Within r²SCAN, Mg5Hg2Ga(110) surface (space group I4/mcm) is found to have a surface energy of 0.75 J/m^2.
Within r²SCAN, LiNiH3 (space group Pm-3m) is found to have a r.m.s. velocity on the Fermi surface of 8.58 10⁵ m/s, an a-axis plasma frequency of 6.30 eV, a b-axis plasma frequency of 6.30 eV and a plasma frequency for light polarized along c of 6.30 eV.
Within r2SCAN+rVV10, Bi4CoRh3Te4 (space group R3) is found to have a magnetization M of 0.00 μ_B/atom.
Within r²SCAN, RbNaAl2(CN2)4 (space group P21212) is found to have a cell volume per atom of 12.1 Å3/atom.
Nb3Ga (space group Cmcm) was studied in GGA-PBEsol, where its theoretical bandgap energy equals 0.00 eV. In experiments on Nb3Ga (Pm-3n), the band gap is 0 eV (a metal, no gap).
Li5Cu3Hf2Ti2O12 (space group C2) (gap: HSE06, wavelength: 589, thickness: 500) was studied in r2SCAN with independent particles and HSE06's gap, at 589 nm, where its refractive index at 589 nm (for photon energies below the direct gap) equals 2.25 and its Δn at 589 nm (for hν < direct E_g) equals 0.147.
Zn2ScAlO5 (space group P63/mmc) was studied in r²SCAN, where its ΔE_f equals -2.70 eV/atom.
Within Boltzmann equation in r2SCAN, GaSiCN (space group P3m1) (temperature: 300) is found to have a BTE-calculated mean phonon thermal conductivity κ_ph at 300 K using the r²SCAN functional of 205.57 W m⁻¹ K⁻¹, a minimum over directions of the r2SCAN lattice thermal conductivity (LTC) at 300 K of 174.7 W m⁻¹ K⁻¹, a κ_ph anisotropy ratio (max/min, 300 K, r2SCAN-BTE) of 1.27, a r2SCAN BTE mode-averaged phonon linewidth normalized by frequency at 300 K of 0.25 % and a r2SCAN BTE coherent share of κ_lat at 300 K of 0.02 %.
Within HSE, (NH4)3Pb3BiTe4F4 (space group P3m1) is found to have a theoretical bandgap energy of 0.56 eV.
Sc4GaGe3O4 (space group P3m1) was studied in r²SCAN, where its mass density equals 4.82 g/cm³, its decomposition energy (negative if stable) equals 164 meV per atom, its cohesive energy equals 5.68 eV/atom and its density of states at the Fermi energy equals 0.14 per eV per atom.
CuSc2PS2 (space group R3m) was studied in r²SCAN, where its bulk modulus B_0 equals 94 GPa.
Ga4SbAs3 (space group P-43m) was studied in r2SCAN+rVV10, where its mass density equals 5.42 g/cm³, its decomposition energy (negative if stable) equals 29 meV per atom and its cohesive energy equals 3.37 eV/atom.
Within r2SCAN+U, CuZnTa2O7 (space group Pc) is found to have a maximum magnetic moment on an individual atom of 0.69 μB, a spontaneous magnetization of 0.00 T and a FM stabilisation energy against the most favourable competing order of -0.7 meV per magnetic atom.
Within r2SCAN+U+rVV10, WCl2F (space group Cmcm) is found to have a maximum magnetic moment on an individual atom of 1.42 μB and a spontaneous magnetization of 0.00 T.
SiBCP (space group R3m) was studied in r²SCAN, where its cell volume per atom equals 11.2 Å3/atom.
NiVO3 (space group P-1) was studied in r2SCAN+U, where its G-modulus equals 92 GPa and its E equals 239 GPa.
Within DD-r2SCANH, BeSiB2O6 (space group Fdd2) is found to have a DD-r²SCANH E_g(min. direct) − E_g(fundamental) of 0.08 eV.
Within r²SCAN, Tl2AgBrCl2 (space group Pnma) is found to have a mass density of 6.10 g/cm³ and a decomposition energy (negative if stable) of 11 meV per atom.
Ba3Al2Bi4 (space group C2/c) (temperature: 300) was studied in Boltzmann equation in r2SCAN, where its BTE-calculated mean phonon thermal conductivity κ_ph at 300 K using the r²SCAN functional equals 0.64 W m⁻¹ K⁻¹, its smallest eigenvalue of the κ_L tensor at 300 K (r2SCAN-BTE) equals 0.50 W m⁻¹ K⁻¹, its κ_ph anisotropy ratio (max/min, 300 K, r2SCAN-BTE) equals 1.66, its r2SCAN BTE mode-averaged phonon linewidth normalized by frequency at 300 K equals 2.61 % and its r2SCAN BTE coherent share of κ_lat at 300 K equals 19.51 %.
LaSiAs2P (space group P21) was studied in r2SCAN0, where its theoretical bandgap energy equals 1.26 eV.
Within r2SCAN+U, KGaV2O7 (space group P21) is found to have an a-axis lattice thermal conductivity κ_lat at 300 K (r2SCAN+U, phonon BTE) of 1.35 W m⁻¹ K⁻¹, a lattice contribution to the thermal conductivity along b at 300 K (Peierls–Boltzmann equation, r2SCAN with a Hubbard U correction) of 1.39 W m⁻¹ K⁻¹, a lattice thermal conductivity along the c axis at 300 K (BTE, r2SCAN+U) of 0.46 W m⁻¹ K⁻¹, a lattice thermal conductivity along the most conductive direction at 300 K (BTE, r2SCAN+U) of 1.39 W m⁻¹ K⁻¹, a r2SCAN+U BTE phonon MFP at 50% thermal conductivity accumulation at 300 K of 9.9 nm and a directionally averaged isotopically pure lattice thermal conductivity κ_lat at 300 K from the Boltzmann transport equation with r²SCAN+U of 1.06 W m⁻¹ K⁻¹.
Within r²SCAN, CsBaSb (space group P-43m) is found to have a ΔE_f of -0.92 eV/atom.
LiPdH2 (space group P4/mmm) was studied in r²SCAN, where its ΔE_f equals -0.38 eV/atom.
Within HSE, LiSrSb (space group Pnma) (carriers: electrons) is found to have a HSE06 minimum direct CB1–CB2 splitting near the CBM of 0.00 eV, a minimum vertical separation between the two lowest conduction bands near the CBM (HSE06, up to 5 eV) of 0.00 eV and a limited density-of-states mass m_d for electrons with the HSE06 hybrid functional of 0.58 m0.
ScInSe2 (space group R-3m) (temperature: 300, bands: hse06, carriers: electrons, doping: 19) was studied in AMSET without the carriers' screening of phonons (r2SCAN's bands fitted to HSE06's, with spin-orbit coupling), where its μ_e (AMSET, 300 K) equals 26 cm²/(V s), its electron mobility μ_e at 300 K along the second-highest-mobility axis (AMSET) equals 19 cm²/(V s), its fraction of electron scattering due to polar phonons in the pure crystal at 300 K equals 97 %, its 1/τ_POP (electrons, pure crystal, 300 K) equals 116.3 per ps, its μ_n from AMSET at 300 K and 10¹⁹ electrons/cm³ equals 24 cm²/(V s) and its electrical conductivity at an electron concentration of 10¹⁹ cm⁻³ and 300 K (AMSET) equals 38 S/cm.
The (100) surface of Li2Al4NbVN8 (space group P21) was studied in r²SCAN, where its surface energy equals 1.84 J/m^2.
Ni2RhIr2 (space group C2/m) was studied in r²SCAN, where its magnetization M equals 0.27 μ_B/atom.
Na4Ag2O (space group I4/mmm) (spin-orbit: if heavy) was studied in r²SCAN, where its phonon-limited resistivity at 300 K along the most conductive direction (r2SCAN, with any spin-orbit correction) equals 8.46 uOhm cm, its resistivity along the most resistive direction divided by that along the least resistive (r²SCAN, any spin-orbit correction included) equals 9.03, its electrical resistivity due to phonon scattering at 77 K in the Ziman approximation, using r2SCAN with any correction for spin-orbit interaction equals 2.16 uOhm cm, its r2SCAN phonon-limited temperature coefficient of resistivity α at 300 K with any correction for spin-orbit coupling equals 0.358 % per K, its Drude relaxation time at 300 K equals 31.8 fs and its r2SCAN plasma frequency equals 3.58 eV.
Cs3BiSe3 (space group P213) was studied in r2SCAN+rVV10, where its G-modulus equals 6 GPa and its E equals 15 GPa.
TaMo2 (space group P4/mmm) was studied in the bands' velocities (r2SCAN, with PBEsol's spin-orbit correction), where its bare plasma frequency from the r2SCAN functional, after any correction for spin-orbit effects equals 6.74 eV.
BaTi2SnO6 (space group R3m) was studied in r2SCANh, where its low-frequency dielectric constant equals 112.8.
Within HSE, RbLi2I3 (space group Pmn21) is found to have a theoretical bandgap energy of 4.61 eV.